{"formula": "Ta3Sn", "sg": "Pm-3n", "case": "Cd substituting for Sn, 1 in 8", "xc": "optB88-vdW", "density of electronic states g(E) within roughly 0.4 eV on either side of the Fermi level [states/eV per atom]": 1.058}
{"formula": "Sc6InGa", "sg": "P4/mmm", "case": "Ta substituting for Sc (next to 4 In and 8 Sc), 1 in 24", "xc": "DFT (PBEsol)", "density of electronic states g(E) within roughly 0.4 eV on either side of the Fermi level [states/eV per atom]": 1.297}
{"formula": "orthorhombic Sr2Zn4Ga3Ge", "sg": "C222, no. 21", "case": "neutral antisite Ga on the Zn sublattice (site 1 of 3), 30-atom host supercell", "xc": "r2SCAN meta-GGA", "density of electronic states g(E) within roughly 0.4 eV on either side of the Fermi level [states/eV per atom]": 0.311}
{"formula": "ZrCuGe2", "sg": "P4/nmm", "case": "Pd substituting for Cu, 1 in 8", "xc": "SG4", "density of electronic states g(E) within roughly 0.4 eV on either side of the Fermi level [states/eV per atom]": 0.416}
{"formula": "Mn5B2Ga", "sg": "I4/mcm", "xc": "DFT (PBEsol)", "density of electronic states g(E) within roughly 0.4 eV on either side of the Fermi level [states/eV per atom]": 0.836, "spin polarization near the Fermi level [%]": 26.23, "largest on-site spin moment [μ_B]": 1.454}
{"formula": "trigonal Hf4Ti2CN5", "sg": "P3m1, no. 156", "case": "neutral missing C atom, 48-atom host supercell", "xc": "DFT (PBEsol)", "density of electronic states g(E) within roughly 0.4 eV on either side of the Fermi level [states/eV per atom]": 0.328}
{"formula": "Ta2GaC MAX phase", "sg": "P63/mmc", "xc": "DFT (PBEsol)", "density of electronic states g(E) within roughly 0.4 eV on either side of the Fermi level [states/eV per atom]": 0.353}
{"formula": "tetragonal MgZr2Mo", "sg": "P4/mmm, no. 123", "case": "neutral missing Mg atom, 32-atom host supercell", "xc": "r2SCAN+SOC", "density of electronic states g(E) within roughly 0.4 eV on either side of the Fermi level [states/eV per atom]": 0.887}
{"formula": "Ta13W3", "sg": "Amm2", "case": "neutral Ta vacancy (site 3 of 7), 32-atom cell", "xc": "r2SCAN meta-GGA", "density of electronic states g(E) within roughly 0.4 eV on either side of the Fermi level [states/eV per atom]": 1.035}
{"formula": "Ba6GaSb2", "sg": "P31m", "case": "neutral H interstitial, 27-atom cell", "xc": "r2SCAN meta-GGA", "density of electronic states g(E) within roughly 0.4 eV on either side of the Fermi level [states/eV per atom]": 0.756}
{"formula": "Sr2Ag5Zn5", "sg": "Pmmm", "case": "Ca substituting for Sr (next to 10 Ag and 8 Zn), 1 in 4", "xc": "DFT (PBEsol)", "density of electronic states g(E) within roughly 0.4 eV on either side of the Fermi level [states/eV per atom]": 0.436}
{"formula": "CsAgCl3", "sg": "I4/mmm", "case": "neutral Ag vacancy (6-fold site), 40-atom cell", "xc": "DFT-LDA", "density of electronic states g(E) within roughly 0.4 eV on either side of the Fermi level [states/eV per atom]": 0.268}
{"formula": "orthorhombic TaIr", "sg": "Pmma, no. 51", "case": "substitutional Sb impurity at the Ta site (site 1 of 2), on 1 of 12 sublattice sites", "xc": "r2SCAN-L", "density of electronic states g(E) within roughly 0.4 eV on either side of the Fermi level [states/eV per atom]": 0.732}
{"formula": "ZrGa2-type TiAl2", "case": "substitutional Ru impurity at the Ti site, on 1 of 12 sublattice sites", "xc": "HSE06 hybrid DFT", "density of electronic states g(E) within roughly 0.4 eV on either side of the Fermi level [states/eV per atom]": 0.334}
{"formula": "Pt7Ag6", "sg": "R-3m", "case": "neutral Ag vacancy (16-fold site), 52-atom cell", "xc": "r2SCAN+SOC", "density of electronic states g(E) within roughly 0.4 eV on either side of the Fermi level [states/eV per atom]": 0.514}
{"formula": "Ti4Zn2AlGa5", "sg": "Cm", "xc": "r2SCAN meta-GGA", "density of electronic states g(E) within roughly 0.4 eV on either side of the Fermi level [states/eV per atom]": 0.412, "ΔH_mix relative to Ti2ZnAl3 (Cmmm) and Ti2ZnGa3 (Cmmm) [meV atom⁻¹]": -2.582}
{"formula": "hexagonal HfZr5N6", "sg": "P-6m2, no. 187", "case": "neutral antisite Zr on the Hf sublattice, 48-atom host supercell", "xc": "N12", "density of electronic states g(E) within roughly 0.4 eV on either side of the Fermi level [states/eV per atom]": 0.262}
{"formula": "orthorhombic NbRuP", "sg": "Pnma, no. 62", "xc": "DFT-LDA", "density of electronic states g(E) within roughly 0.4 eV on either side of the Fermi level [states/eV per atom]": 0.440}
{"formula": "hexagonal NiCu15", "sg": "P-6m2, no. 187", "case": "neutral O interstitial defect, 48-atom host supercell", "xc": "DFT (PBEsol)", "density of electronic states g(E) within roughly 0.4 eV on either side of the Fermi level [states/eV per atom]": 0.359}
{"formula": "cubic Ag3AsSe4", "sg": "P-43m, no. 215", "case": "substitutional Ge impurity at the As site, on 1 of 4 sublattice sites", "xc": "optB86b-vdW", "density of electronic states g(E) within roughly 0.4 eV on either side of the Fermi level [states/eV per atom]": 0.467}
{"formula": "monoclinic ordered Hf0.125Zr0.875N", "sg": "C2/m, no. 12", "xc": "HSE06 hybrid DFT", "density of electronic states g(E) within roughly 0.4 eV on either side of the Fermi level [states/eV per atom]": 0.286}
{"formula": "rhombohedral MnFeBr4", "sg": "R-3m, no. 166", "xc": "DFT-LDA", "density of electronic states g(E) within roughly 0.4 eV on either side of the Fermi level [states/eV per atom]": 0.569, "spin polarization near the Fermi level [%]": -97.73, "largest on-site spin moment [μ_B]": 4.473}
{"formula": "rhombohedral Ta2PtAl3", "sg": "R-3m, no. 166", "case": "neutral antisite Pt on the Ta sublattice, 24-atom host supercell", "xc": "DFT (PBEsol)", "density of electronic states g(E) within roughly 0.4 eV on either side of the Fermi level [states/eV per atom]": 0.445}
{"formula": "orthorhombic Zr2CuP", "sg": "Amm2, no. 38", "case": "substitutional Ag impurity at the Cu site, on 1 of 7 sublattice sites", "xc": "SCAN+rVV10", "density of electronic states g(E) within roughly 0.4 eV on either side of the Fermi level [states/eV per atom]": 0.582}
{"formula": "monoclinic pentavanadium octasulfide (V5S8)", "sg": "C2/m, no. 12", "xc": "r2SCAN meta-GGA", "density of electronic states g(E) within roughly 0.4 eV on either side of the Fermi level [states/eV per atom]": 0.496, "spin polarization near the Fermi level [%]": 17.54, "largest on-site spin moment [μ_B]": 1.701, "lab value": "ordered moment 1.5 μB (for V, neutron diffraction)"}
{"formula": "cubic titanium trialuminide", "case": "substitutional Ta impurity at the Ti site, on 1 of 8 sublattice sites", "xc": "r2SCAN meta-GGA", "density of electronic states g(E) within roughly 0.4 eV on either side of the Fermi level [states/eV per atom]": 0.521}
{"formula": "delta-Ni2Al3", "xc": "DFT (PBEsol)", "density of electronic states g(E) within roughly 0.4 eV on either side of the Fermi level [states/eV per atom]": 0.285}
{"formula": "hexagonal HfZrNb2N4", "sg": "P-6m2, no. 187", "xc": "r2SCAN+D3(BJ)+SOC", "density of electronic states g(E) within roughly 0.4 eV on either side of the Fermi level [states/eV per atom]": 0.362}
{"formula": "tetragonal U2PN2", "sg": "I4/mmm, no. 139", "xc": "PBEsol+SOC", "remark": "doubtful: the cells may be in different spin or electronic states, so their differences needn't come from the stated change", "density of electronic states g(E) within roughly 0.4 eV on either side of the Fermi level [states/eV per atom]": 1.474}
{"formula": "rhombohedral TiCoSi4", "sg": "R-3m, no. 166", "case": "substitutional Ge impurity at the Si site (6-fold site), on 1 of 16 sublattice sites", "xc": "DFT-LDA", "density of electronic states g(E) within roughly 0.4 eV on either side of the Fermi level [states/eV per atom]": 0.353}
{"formula": "monoclinic Y2Fe2CSi2", "sg": "C2/m, no. 12", "case": "neutral missing Y atom, 28-atom host supercell", "xc": "r2SCAN+rVV10", "density of electronic states g(E) within roughly 0.4 eV on either side of the Fermi level [states/eV per atom]": 0.459}
{"formula": "monoclinic Mg2ZnNiO4", "sg": "Pm, no. 6", "xc": "DFT-LDA", "density of electronic states g(E) within roughly 0.4 eV on either side of the Fermi level [states/eV per atom]": 0.305, "spin polarization near the Fermi level [%]": -98.57, "largest on-site spin moment [μ_B]": 1.516}